Hf6CoBi2 (P-62m): theory against experiment

Lattice constant c. Calculations give 3.622 Å with PBE. Experiment gives 3.626 Å (polycrystal, powder XRD).

Lattice constant a. Calculations give 7.858 Å with PBE. In the lab it is 7.778 Å (polycrystal, powder XRD).